DFT results

- Sn₂O₃ (ditin trioxide), Bi_Sn center (6-fold site) in a sheet, 1 out of 12: MS-PBEl (remark: doubtful) E_vac − E_CBM 5.40 eV
- monoclinic NiMnLa₂O₆, (010) face, 10.8 Å thick film: HSEsol calculated VBM–CBM gap 2.39 eV [lab value: bulk NiMnLa2O6 (monoclinic B-site ordered double perovskite, P21/c): band gap = 1.42 eV (ceramic, UV-visible absorption)]
- Li2YO6I (R-3), (11-20) surface, 5.1 Å film: HISS E_vac − E_CBM 4.03 eV
- Sn₄Au₂PdCo (C2/m), (010) face, 10.3 Å thick film: HSE06 (remark: doubtful: it includes the strain energy of another functional's geometry) surface energy σ 1.00 J m-2
- HfZr3Si8 (Cm): r2SCAN compression modulus 131 GPa
- thortveitite-type scandium digermanate, vanadium at the Ge position, with 25% vanadium: r2SCAN+D3(BJ)-ATM (remark: doubtful) calculated largest gap near EF 2.724 eV
- Mo₅VGe₂ (P-4m2), Vac_V[0] center, 32-atom simulation cell: rMS-RPBEl density of states N(E) averaged over approximately EF ± 0.4 eV 0.537 states/eV per atom
- Ti₄Pb₂O₉F₂ (C2/m), V_Ti[0] center (next to 1 F and 5 O), 34-atom simulation cell: r2SCAN mean radial displacement of the defect's first coordination shell (positive outward) 0.265 angstrom, largest atomic shift in the host crystal 0.914 angstrom